ScAuIn (space group #189), neutral gold vacancy (VAu) (next to 3 In and 6 Sc), periodic cell with 27 atoms
functional: HSE06 hybrid DFT
mean density of states in a window of roughly ±0.4 eV centred on E$_F$: 0.291 states/eV per atom

Pt3Cu2 (space group C2/m)
functional: HISS
remark: doubtful: the k-mesh, or the interpolation on it, may be too coarse
mean density of states in a window of roughly ±0.4 eV centred on E$_F$: 0.515 states/eV per atom

YB4 (space group P4/mbm), Br substituting for B (site 2 of 3), 6.25% Br
functional: MS-PBEl
mean density of states in a window of roughly ±0.4 eV centred on E$_F$: 0.213 states/eV per atom

Zr$_5$CoPb$_3$ (space group #193), copper substituting for cobalt (CuCo), substitution level 1/4
functional: HISS
mean density of states in a window of roughly ±0.4 eV centred on E$_F$: 0.620 states/eV per atom

Pd3NiGa4 (space group R3), Zn substituting for Ga (next to 6 Ga, 1 Ni and 6 Pd), 25% Zn
functional: r2SCAN meta-GGA
mean density of states in a window of roughly ±0.4 eV centred on E$_F$: 0.411 states/eV per atom

Hf3Ti2In3 (space group P63/mcm)
functional: r²SCAN+SOC
mean density of states in a window of roughly ±0.4 eV centred on E$_F$: 0.944 states/eV per atom

Ti5Pt3 (space group P63/mcm), neutral Pt-on-Ti antisite (15-fold site), 32-atom cell
functional: rVV10
mean density of states in a window of roughly ±0.4 eV centred on E$_F$: 1.175 states/eV per atom

Sc3Pd2Al2Ga2 (space group Pm)
functional: DFT (PBEsol)
mean density of states in a window of roughly ±0.4 eV centred on E$_F$: 0.569 states/eV per atom

VSn$_4$S$_5$Se$_5$ (space group #156)
functional: HSE06+D3(BJ)
mean density of states in a window of roughly ±0.4 eV centred on E$_F$: 0.184 states/eV per atom
DOS spin polarization near E$_F$: 39.21 %
highest spin moment of any atom: 1.857 Bohr magnetons

La2Rh3Ge (space group R-3m)
functional: optB88-vdW
mean density of states in a window of roughly ±0.4 eV centred on E$_F$: 0.529 states/eV per atom

D019 PuGa$_3$
functional: r2SCAN meta-GGA
remark: not the ground state
mean density of states in a window of roughly ±0.4 eV centred on E$_F$: 1.157 states/eV per atom
DOS spin polarization near E$_F$: 67.73 %
highest spin moment of any atom: 5.118 Bohr magnetons

Pb2HfNbO6 (space group I4mm), neutral Nb antisite on the Pb site, 30-atom cell
functional: DFT (PBEsol)
mean density of states in a window of roughly ±0.4 eV centred on E$_F$: 0.297 states/eV per atom

InCu3O2 (space group Ibam)
functional: DFT-LDA
mean density of states in a window of roughly ±0.4 eV centred on E$_F$: 0.136 states/eV per atom

Sc$_4$BiSe$_2$ (space group #11), neutral scandium vacancy (VSc) (8-fold site), periodic cell with 28 atoms
functional: HSE03
mean density of states in a window of roughly ±0.4 eV centred on E$_F$: 0.564 states/eV per atom

MoSi$_7$C$_8$ (space group #156), indium substituting for silicon (InSi) (site 4 of 7), x_In = 14.3%
functional: r2SCAN meta-GGA
mean density of states in a window of roughly ±0.4 eV centred on E$_F$: 0.161 states/eV per atom

L12 NbRu$_3$ (space group #221)
functional: r²SCAN-L
mean density of states in a window of roughly ±0.4 eV centred on E$_F$: 1.119 states/eV per atom

Ta$_8$GeS$_{15}$ (space group #160)
functional: r²SCAN+SOC
mean density of states in a window of roughly ±0.4 eV centred on E$_F$: 0.472 states/eV per atom

MoNi$_8$ (space group #139)
functional: r2SCAN meta-GGA
mean density of states in a window of roughly ±0.4 eV centred on E$_F$: 1.216 states/eV per atom

VPd$_9$Zn$_2$ (space group #123)
functional: r²SCAN+SOC
mean density of states in a window of roughly ±0.4 eV centred on E$_F$: 0.836 states/eV per atom

Sr4YSe5 (space group I4/m), Te substituting for Se (next to 4 Sr and 2 Y), 1 in 15
functional: r²SCAN+rVV10+SOC
mean density of states in a window of roughly ±0.4 eV centred on E$_F$: 0.260 states/eV per atom

MnGa$_2$SbO$_8$ (space group #65), indium substituting for gallium (InGa), substitution level 1/4
functional: r2SCAN meta-GGA
mean density of states in a window of roughly ±0.4 eV centred on E$_F$: 0.312 states/eV per atom
DOS spin polarization near E$_F$: 68.89 %
total spin moment per cell: 4.021 Bohr magnetons
highest spin moment of any atom: 2.470 Bohr magnetons

TiNiAl$_2$ (space group #156), platinum substituting for nickel (PtNi), substitution level 1/9
functional: DFT (PBEsol)
mean density of states in a window of roughly ±0.4 eV centred on E$_F$: 0.666 states/eV per atom

L12 trinickel aluminide
functional: DFT (PBEsol)
mean density of states in a window of roughly ±0.4 eV centred on E$_F$: 0.950 states/eV per atom
DOS spin polarization near E$_F$: -25.00 %
highest spin moment of any atom: 0.256 Bohr magnetons
experimental value: ordered moment 0.075 μB (cubic Cu3Au type (L1_2), for Ni, magnetisation)

WSnS$_4$ (space group #59)
functional: r²SCAN+rVV10+SOC
mean density of states in a window of roughly ±0.4 eV centred on E$_F$: 0.316 states/eV per atom

L21 HfNi$_2$Al
functional: r2SCAN meta-GGA
mean density of states in a window of roughly ±0.4 eV centred on E$_F$: 0.643 states/eV per atom

Mg3Zn8Sn (space group P3m1)
functional: DFT (PBEsol)
mean density of states in a window of roughly ±0.4 eV centred on E$_F$: 0.291 states/eV per atom

Pt$_7$Ag$_5$ (space group #25)
functional: vdW-DF
mean density of states in a window of roughly ±0.4 eV centred on E$_F$: 0.744 states/eV per atom

MgYCu (space group Pbcm), Al substituting for Mg, 1 in 8
functional: r2SCAN meta-GGA
mean density of states in a window of roughly ±0.4 eV centred on E$_F$: 0.630 states/eV per atom

Ba$_5$LaO$_6$ (space group #12), neutral barium vacancy (VBa) (site 1 of 3), periodic cell with 36 atoms
functional: DFT (PBEsol)
mean density of states in a window of roughly ±0.4 eV centred on E$_F$: 0.123 states/eV per atom

Pd3Cu2In (space group C2/m)
functional: SG4
mean density of states in a window of roughly ±0.4 eV centred on E$_F$: 0.308 states/eV per atom

TaVAl$_6$ (space group #123), hafnium substituting for tantalum (Hf$_\text{Ta}$), substitution level 1/4
functional: M06-SX
mean density of states in a window of roughly ±0.4 eV centred on E$_F$: 0.122 states/eV per atom

MgZrGa$_2$ (space group #123), neutral gallium vacancy (VGa), periodic cell with 32 atoms
functional: DFT (PBEsol)
mean density of states in a window of roughly ±0.4 eV centred on E$_F$: 0.332 states/eV per atom